Calculations on RhPd (space group P-6m2) (on the lattice of PtPd) with DFT-LDA yield a magnetic moment of 0.0 μB/atom.

With DFT-LDA, we obtain for tetragonal HfZrGe (space group #129) a volume of 19 Å³/atom.

With SCAN, we obtain for tetragonal Ag$_{2}$LaInSi (space group #107) (remark: doubtful: it includes the strain energy of another functional's geometry) a formation energy of -0.4 eV/atom.

Calculations on PtZnF6 (space group No. 148) (constrained to the PtHgF6 lattice) with revM11 yield a calculated smallest direct gap of 10.04 eV.

Calculations on hexagonal Ti$_{2}$PtPdGa$_{2}$ (space group #187) (pressurized to 12 GPa) with MACE-MPA-0 (machine-learned potential) yield a lowest optical phonon at the zone centre (negative if imaginary) of 62.12 cm⁻¹.

Experiment gives unstrained TaC (Fm-3m) a plasma energy of 7.9 eV (fit to optical phase data). Calculations on rock-salt TaC (space group Fm-3m) (+1.6% biaxial strain in the (110) plane, other dimensions held) with optB86b-vdW yield a density of states within about 0.2 eV of the Fermi level of 0.328 states/eV per atom, a mean Fermi velocity of 9.155 10⁵ m/s, a Drude plasma energy (mean over directions) of 7.987 eV and a resistivity times mean free path, ρλ (mean over directions) of 7.206 10⁻¹⁶ Ω m².

Calculations on hexagonal Nb$_{4}$GePN$_{2}$ (space group #187) with PET-OMat-S (machine-learned potential) yield a bulk modulus of 197 GPa.

With PET-OMat-S (machine-learned potential), we obtain for RbK3Na2As2 (space group P3m1) (uniaxial strain ε = -2% along [11-20]) a volume of 34 Å³/atom.

Calculations on trigonal GaSb$_{3}$N$_{3}$As (space group #156) with HSE12s (remark: doubtful: this method may have relaxed the cell to another structure than the given one) yield a calculated band gap of 0.7 eV.

Calculations on tetragonal LaAgO (space group #129) with r²SCAN yield a density of 6.804 g/cm³, a mean distance to the nearest neighbour of 2.588 Å, a lattice constant a of 4.041 Å, a lattice constant c of 7.853 Å and a mean distance from the Ag site to its 9 nearest neighbours of 3.303 Å.

Calculations on CaHf2Ir2 (space group I4/mmm) (on the lattice of CaNb2Ir2) with optB88-vdW yield a density of states within about 0.2 eV of the Fermi level of 0.686 states/eV per atom.

With r²SCAN, we obtain for tetragonal KAlSiO$_{4}$ (space group #82) an electron effective mass of 0.51 m_e.

Calculations on L12 PtPd$_{3}$ (-3% biaxial strain in (001), no Poisson relaxation) with HSE (remark: without LO-TO splitting) yield a highest zone-center phonon of 255 cm-1.

Calculations on orthorhombic RbPbBr$_{3}$ (space group #62) with r²SCAN yield a highest zone-centre vibration of the computed cell of 150.7 cm⁻¹.

With GGA-PBEsol, we obtain for tetragonal Na$_{2}$HgSiSe$_{4}$ (space group #121) a lowest optical phonon at the zone centre (negative if imaginary) of 33.17 cm⁻¹, a mean electronic relative permittivity of 7.233 and a long-wavelength refractive index (mean over directions) of 2.689.

Calculations on rhombohedral BeZn$_{4}$S$_{4}$Se (space group #160) with GGA-PBEsol yield a calculated band gap of 1.8 eV.

With GGA-PBEsol, we obtain for trigonal RbKZn$_{2}$As$_{2}$ (space group #164) a lowest optical phonon at the zone centre (negative if imaginary) of 46.14 cm⁻¹.

Calculations on monoclinic GaAl$_{5}$P$_{5}$As (space group #8) (+1% (001) biaxial strain) with r²SCAN+D3(BJ) yield a volume of 21 Å³/atom.

With r²SCAN-L, we obtain for TaNbP2 (space group Pmm2) (remark: doubtful: it includes the strain energy of another functional's geometry) a formation energy of -1.0 eV/atom.

Calculations on monoclinic Sr$_{4}$SeS$_{5}$ (space group #8) with GGA-PBEsol (remark: without LO-TO splitting) yield a highest zone-center phonon of 385 cm-1.

Calculations on orthorhombic CdZn$_{4}$S$_{4}$Se (space group #44) with GGA-PBEsol yield a lowest optical phonon at the zone centre (negative if imaginary) of 49.98 cm⁻¹, a mean electronic relative permittivity of 6.446, a mean lattice thermal conductivity at 300 K of 11.66 W/(m K), a mean lattice thermal conductivity at 300 K with a single isotope of each element of 12.18 W/(m K) and a long-wavelength refractive index (mean over directions) of 2.539.

With GGA-PBEsol, we obtain for pyrite-type PdSe$_{2}$ (+2.25% (001) biaxial strain) (remark: doubtful: the k-mesh, or the interpolation on it, may be too coarse) a shortest distance from Se to its first shell of neighbours of 2.449 Å.

With r²SCAN+D3(BJ), we obtain for gamma-H$_{4}$NBr (-0.75% [100] uniaxial strain) an energy relative to the unstrained cell of 0.048 meV/atom and a uniaxial stress, positive in tension of -0.193 GPa.

With HSE, we obtain for tetragonal BaLaRh$_{2}$Ge$_{2}$ (space group #99) (remark: doubtful: it relaxed to a cell whose proportions differ from the given one's by over 8%) a density of states within about 0.2 eV of the Fermi level of 0.489 states/eV per atom, a shear modulus (Hill average) of 25.57 GPa, a Young's modulus (Hill average) of 60.50 GPa, an elastic constant C11 of 123.4 GPa, an elastic constant C12 of 43.70 GPa and an elastic constant C13 of 18.56 GPa.

With GGA-PBEsol, we obtain for Rb2Ca2PAs (space group P4mm) an elastic constant C13 of 16.65 GPa, an elastic constant C33 of 38.50 GPa, an elastic constant C44 of 7.00 GPa, a Poisson's ratio (Hill average) of 0.285, a longitudinal speed of sound in a polycrystal of 3.650 km/s and a transverse speed of sound in a polycrystal of 2.001 km/s.

Calculations on tetragonal Ir$_{2}$ZnGa (space group #123) with mBEEF (remark: doubtful) yield a mean Fermi velocity of 10.54 10⁵ m/s.

With GGA-PBEsol, we obtain for orthorhombic Mg$_{2}$NbN$_{3}$ (space group #63) a mean electronic relative permittivity of 6.769 and a long-wavelength refractive index (mean over directions) of 2.602.

Calculations on cubic TiTaNbIr (space group #216) with mBEEF yield a volume of 16 Å³/atom.

With PET-OMat-S+D3(BJ) (machine-learned potential), we obtain for La4Pt4IBr3 (space group Cm) a volume of 30 Å³/atom.

Calculations on orthorhombic Ti$_{2}$VMoN$_{2}$ (space group #44) (-1% [001] uniaxial strain) with optPBE-vdW yield a density of states within about 0.2 eV of the Fermi level of 0.774 states/eV per atom, an energy relative to the unstrained cell of 0.675 meV/atom and a uniaxial stress, positive in tension of -1.813 GPa.

Measurements on NiTe (P63/mmc) find a volume of 18.15 Å³/atom (diffraction). Calculations on rhombohedral NiTe (space group #166) with r²SCAN+rVV10 yield a volume of 21 Å³/atom.

With GGA-PBEsol, we obtain for cubic VIr$_{3}$ (space group #221) (+3% strain along [001], no Poisson relaxation) a lowest optical phonon at the zone centre (negative if imaginary) of 85.87 cm⁻¹.